First-principles data

Task: estimate the DFT-r2SCAN result for Ir2 Si2 Yb1 (space group #139).
Answer: N(E<sub>F</sub>) 0.62 per eV per atom

Q: What does DFT-r2SCAN give for B4 Ta1 W3 (space group #25)?
A: The modulus of rigidity is 211 GPa, the tensile modulus is 525 GPa, the Poisson's ratio is 0.25, the D<sub>calc</sub> is 15.3 g/cm³, the bulk modulus under hydrostatic loading is 344 GPa and the A^U is 0.19.
Measurements on Ta0.25W0.75B (alloy, Cmcm) find a bulk modulus of 340 GPa (radial X-ray diffraction in a diamond-anvil cell).

Q: What does DFT-r2SCAN give for perovskite RbYbF<sub>3</sub>?
A: The mean atomic volume is 18.7 A^3/atom.

Task: estimate the DFT-r2SCAN result for Au8 La3 Sn3 (space group #71).
Answer: imaginary part of the interband dielectric function at 0.5 eV 76, imaginary part of the interband dielectric function at 0.75 eV 64, imaginary part of the interband dielectric function at 1 eV 53, imaginary part of the interband dielectric function at 1.25 eV 48, imaginary part of the interband dielectric function at 1.5 eV 37 and imaginary part of the interband dielectric function at 2 eV 17

Q: What does r2SCAN+rVV10 give for K2UBr6 (space group P-31m)?
A: The mean Bader charge on potassium atoms is 0.85 e, the mean Bader charge on uranium atoms is 2.23 e and the mean Bader charge on bromine atoms is -0.65 e.

Q: What does r2SCAN+rVV10 give for K3Pb4Cl12 (space group Im-3)?
A: The D(E<sub>F</sub>) with spin-orbit interaction is 0.21 per eV per atom.

Task: estimate the r2SCAN+U result for Co3 O14 P4 (space group #14).
Answer: splitting between the top valence band and the next same-spin band 0.51 eV

Q: What does DFT-r2SCAN give for Co1 Ni2 Zr1 (space group #123)?
A: The formation energy from the elements is -0.26 eV atom⁻¹.